formula & symmetry & case & method & remark & result & experimental value \\
\hline
α-Ti & P63/mmc & at 1.5 GPa & AM05 & - & D(E) averaged from about 0.2 eV below to about 0.2 eV above E_F 1.044 states/eV per atom; ⟨v_F⟩ 2.642 10⁵ m/s & - \\
IrO2 & P42/mnm & +1.6% biaxial strain in the (001) plane & PW91 & - & D(E) averaged from about 0.2 eV below to about 0.2 eV above E_F 0.498 states/eV per atom & - \\
W2RhAl5 & P4/mmm & - & r²SCAN & - & D(E) averaged from about 0.2 eV below to about 0.2 eV above E_F 0.590 states/eV per atom; G_VRH 83.32 GPa; Young's modulus (Voigt–Reuss–Hill average) 216.1 GPa; C11 256.1 GPa; C12 169.7 GPa; C13 113.5 GPa & - \\
damiaoite (PtIn₂) & - & - & GGA-PBE & - & D(E) averaged from about 0.2 eV below to about 0.2 eV above E_F 0.391 states/eV per atom; ⟨v_F⟩ 11.05 10⁵ m/s & - \\
W7Ta & Pm-3 & - & GGA-PBEsol & doubtful & D(E) averaged from about 0.2 eV below to about 0.2 eV above E_F 0.509 states/eV per atom & - \\
LaZn & Pm3̄m, no. 221 & with the lattice vectors of YZn & GGA-PBE & - & D(E) averaged from about 0.2 eV below to about 0.2 eV above E_F 0.920 states/eV per atom; ⟨v_F⟩ 4.984 10⁵ m/s & - \\
ZrIn & P4/nmm, no. 129 & - & LDA & - & D(E) averaged from about 0.2 eV below to about 0.2 eV above E_F 1.189 states/eV per atom; ⟨v_F⟩ 3.300 10⁵ m/s & - \\
AgLa & Pm-3m & - & r²SCAN & - & D(E) averaged from about 0.2 eV below to about 0.2 eV above E_F 0.842 states/eV per atom; ⟨v_F⟩ 5.379 10⁵ m/s; C11 66.57 GPa; C12 49.06 GPa; C44 22.05 GPa; direction-averaged Drude plasma frequency 5.070 eV & C11 60.3 GPa (270 K, elastic constant measurement), C12 43.2 GPa (270 K, elastic constant measurement), C44 20.9 GPa (270 K, elastic constant measurement) \\